Crystal; Space group; Method; Remark; Result; measured
Mg4Sc4ZnCu intermetallic; Cmmm; LDA; -; density of states within about 0.2 eV of the Fermi level 1.067 states/eV per atom; -
PbZnSeTe; Cc; HSE06; -; formation energy -0.53 eV per atom; -
beta-CuRbC2; -; LDA; without LO-TO splitting; highest zone-center phonon 1997 cm⁻¹; CuRbC2 (P42/mmc): highest zone-centre phonon = 1949 cm⁻¹ (powder, FT-Raman)
TiRhCuSi2; I-4m2; r2SCAN; -; computed band gap 0.00 eV; -
calcium indium aluminum germanide (CaInAlGe2); P3m1; PBEsol; -; "lowest optical phonon at the zone centre (negative if imaginary) 68.62 cm⁻¹; resistivity from phonons at 300 K (in the basal plane) 41.02 μΩ cm; resistivity from phonons at 300 K (along c) 72.70 μΩ cm; electron-phonon coupling constant λ 0.235; electrons' mean free path at 300 K 12.50 nm"; -
IrPt intermetallic; P4/nmm; PET-OMat-S (machine-learned potential); -; volume 15.1 Å³ per atom; -
SiGe3N4O2; P1; PBEsol; -; bulk modulus 88 GPa; -
scandium molybdenum boride (ScMo2B6); P6/mmm; LAK; -; formation energy -0.55 eV per atom; -